[LDA] palmierite-type Sr3P2O8: cell volume per atom = 12.1 Å³ per atom [observed: volume 12.76 Å³/atom (300 K, diffraction)]